Computed values

compound & space group & system & theory & remark & result & lab value \\
\hline
AlAs$_3$BIn & P3m1 & - & MS0 & - & electronic DOS in a window of about ±0.2 eV centered on the Fermi energy 0.035 states/eV per atom & - \\
GaB$_{2}$NSb$_{2}$ & P3m1 & - & DFT-LDA & - & electronic DOS in a window of about ±0.2 eV centered on the Fermi energy 0.084 states/eV per atom & - \\
InCd$_{2}$Pt & P4/mmm & - & HSE06 hybrid DFT & - & electronic DOS in a window of about ±0.2 eV centered on the Fermi energy 0.237 states/eV per atom; Fermi-surface average of v$_{F}$ 13.06 10⁵ m/s & - \\
MoPt2-type VPt2 & Immm & +2% biaxial strain in the (001) plane, other dimensions held & LAK & - & electronic DOS in a window of about ±0.2 eV centered on the Fermi energy 0.690 states/eV per atom; Fermi-surface average of v$_{F}$ 4.675 10⁵ m/s & - \\
Al$_{2}$TaHf & P4/mmm & - & HSE12 & - & electronic DOS in a window of about ±0.2 eV centered on the Fermi energy 0.374 states/eV per atom & - \\
Mg3Pt2PdGa3 & P-62m & - & r²SCAN+SOC & doubtful & electronic DOS in a window of about ±0.2 eV centered on the Fermi energy 0.287 states/eV per atom & - \\
AlCuPtZr & F$\bar{4}$3m & - & SOGGA11 & - & electronic DOS in a window of about ±0.2 eV centered on the Fermi energy 0.378 states/eV per atom; Fermi-surface average of v$_{F}$ 3.722 10⁵ m/s & - \\
GaCo$_{3}$Mg$_{2}$ & R$\bar{3}$m & - & AM05 & - & electronic DOS in a window of about ±0.2 eV centered on the Fermi energy 0.940 states/eV per atom; electron spin polarization in an energy window around E$_{F}$ -54.69 %; largest local spin magnetic moment μ$_{spin}$ 1.320 Bohr magnetons & - \\
NiMn & P$\bar{6}$m2 & - & LAK & not the ground state; doubtful & electronic DOS in a window of about ±0.2 eV centered on the Fermi energy 1.416 states/eV per atom; Fermi-surface average of v$_{F}$ 2.760 10⁵ m/s & - \\
Cu$_{3}$AgNi & Imm2 & -3% biaxial strain in the (001) plane & AM05 & - & electronic DOS in a window of about ±0.2 eV centered on the Fermi energy 0.469 states/eV per atom & - \\
Ir$_{4}$ScSr & F$\bar{4}$3m & - & GGA-PBEsol & - & electronic DOS in a window of about ±0.2 eV centered on the Fermi energy 0.909 states/eV per atom; G$_{Hill}$ 61.36 GPa; E$_{VRH}$ 167.0 GPa; elastic stiffness c11 258.7 GPa; elastic stiffness c12 170.6 GPa; elastic stiffness c44 76.65 GPa & - \\
MgZn2Sb2 & P-3m1 & - & HSE06 hybrid DFT & - & electronic DOS in a window of about ±0.2 eV centered on the Fermi energy 0.085 states/eV per atom & - \\
AlCuCoIr & F$\bar{4}$3m & - & r²SCAN+rVV10 & - & electronic DOS in a window of about ±0.2 eV centered on the Fermi energy 0.576 states/eV per atom; Fermi-surface average of v$_{F}$ 4.521 10⁵ m/s; electron spin polarization in an energy window around E$_{F}$ -53.45 %; largest local spin magnetic moment μ$_{spin}$ 1.551 Bohr magnetons & - \\
ZnCuZr$_{2}$ & P4/mmm & - & r2SCAN meta-GGA & - & electronic DOS in a window of about ±0.2 eV centered on the Fermi energy 0.966 states/eV per atom; Fermi-surface average of v$_{F}$ 2.514 10⁵ m/s & - \\
PtCu$_{4}$ & C2/m & - & rev-vdW-DF2 & - & electronic DOS in a window of about ±0.2 eV centered on the Fermi energy 0.328 states/eV per atom & - \\
CoIrRuNb & Pmmm & - & vdW-DF-C09 & - & electronic DOS in a window of about ±0.2 eV centered on the Fermi energy 0.856 states/eV per atom; Fermi-surface average of v$_{F}$ 4.116 10⁵ m/s & - \\
AgCo$_{2}$Ru & P3m1 & - & DFT-LDA & - & electronic DOS in a window of about ±0.2 eV centered on the Fermi energy 0.990 states/eV per atom; Fermi-surface average of v$_{F}$ 3.061 10⁵ m/s; electron spin polarization in an energy window around E$_{F}$ -3.41 %; largest local spin magnetic moment μ$_{spin}$ 1.639 Bohr magnetons & - \\
Zn$_{2}$Ti & P$\bar{3}$m1 & on the lattice of ScZn2 & WC & - & electronic DOS in a window of about ±0.2 eV centered on the Fermi energy 0.674 states/eV per atom & - \\
Nb2TiMo & Cmm2 & on the lattice of Nb2WMo & HSE06 hybrid DFT & - & electronic DOS in a window of about ±0.2 eV centered on the Fermi energy 0.966 states/eV per atom; Fermi-surface average of v$_{F}$ 3.870 10⁵ m/s & - \\
PtMn$_{3}$ & P6$_{3}$/mmc & - & GGA-PBEsol & - & electronic DOS in a window of about ±0.2 eV centered on the Fermi energy 0.543 states/eV per atom & - \\
PtIrW$_{2}$ & Pmmm & - & vdW-DF-cx & - & electronic DOS in a window of about ±0.2 eV centered on the Fermi energy 0.570 states/eV per atom; Fermi-surface average of v$_{F}$ 4.787 10⁵ m/s; ΔE relative to Pmm2 40.69 meV atom⁻¹ & - \\
InTaS$_{2}$ & P$\bar{6}$m2 & +1.2% uniaxial strain along [0001] & HSE06 hybrid DFT & - & electronic DOS in a window of about ±0.2 eV centered on the Fermi energy 0.340 states/eV per atom; Fermi-surface average of v$_{F}$ 5.372 10⁵ m/s & - \\
Ru$_{3}$W$_{4}$ & R3m & on the lattice of W4Mo3 & GGA-PBEsol & - & electronic DOS in a window of about ±0.2 eV centered on the Fermi energy 0.927 states/eV per atom & - \\
purple plague (AuAl$_{2}$) & Fm$\bar{3}$m & - & DFT-LDA & - & electronic DOS in a window of about ±0.2 eV centered on the Fermi energy 0.303 states/eV per atom; Fermi-surface average of v$_{F}$ 10.91 10⁵ m/s & - \\
Al$_{3}$Ga$_{2}$Sc & P$\bar{4}$m2 & - & HSE06 hybrid DFT & - & electronic DOS in a window of about ±0.2 eV centered on the Fermi energy 0.408 states/eV per atom & - \\
L10 PtCo & - & - & DFT-LDA & - & electronic DOS in a window of about ±0.2 eV centered on the Fermi energy 1.131 states/eV per atom; Fermi-surface average of v$_{F}$ 4.002 10⁵ m/s; electron spin polarization in an energy window around E$_{F}$ -52.32 %; largest local spin magnetic moment μ$_{spin}$ 1.762 Bohr magnetons & ordered moment 1.7 μB (for Co, on a powder) \\
Ge$_2$Ni$_2$PtRu & P4mm & - & rSCAN & - & electronic DOS in a window of about ±0.2 eV centered on the Fermi energy 0.796 states/eV per atom; electron spin polarization in an energy window around E$_{F}$ -40.26 %; largest local spin magnetic moment μ$_{spin}$ 0.756 Bohr magnetons & - \\
Nb4PdAg & Cmmm & - & GGA-PBEsol & - & electronic DOS in a window of about ±0.2 eV centered on the Fermi energy 0.561 states/eV per atom; G$_{Hill}$ 70.20 GPa; E$_{VRH}$ 186.9 GPa; Hill-averaged Poisson ratio 0.331; longitudinal wave velocity of the polycrystalline aggregate 5.354 km/s; polycrystalline shear wave velocity 2.690 km/s & - \\
RuCr$_{4}$ & I4/m & -2% biaxial strain in the (001) plane & GGA-PBEsol & - & electronic DOS in a window of about ±0.2 eV centered on the Fermi energy 1.124 states/eV per atom; E$_{strained}$ − E$_{unstrained}$ 15.45 meV atom⁻¹; average in-plane stress (σ$_{xx}$ + σ$_{yy}$)/2 (tensile > 0) -10.75 GPa & - \\
Zn$_{4}$WTi & P4/mmm & - & OFR2 & - & electronic DOS in a window of about ±0.2 eV centered on the Fermi energy 0.371 states/eV per atom & - \\
CrB-type niobium monoboride & Cmcm & +3% biaxial strain in the (010) plane & OFR2 & - & electronic DOS in a window of about ±0.2 eV centered on the Fermi energy 0.229 states/eV per atom; Fermi-surface average of v$_{F}$ 5.472 10⁵ m/s; E$_{strained}$ − E$_{unstrained}$ 36.97 meV atom⁻¹; average in-plane stress (σ$_{xx}$ + σ$_{yy}$)/2 (tensile > 0) 16.80 GPa & - \\
GaCuAgIr & F$\bar{4}$3m & on the lattice of IrPdCuGa & HSE06 hybrid DFT & - & electronic DOS in a window of about ±0.2 eV centered on the Fermi energy 0.287 states/eV per atom; Fermi-surface average of v$_{F}$ 9.398 10⁵ m/s & - \\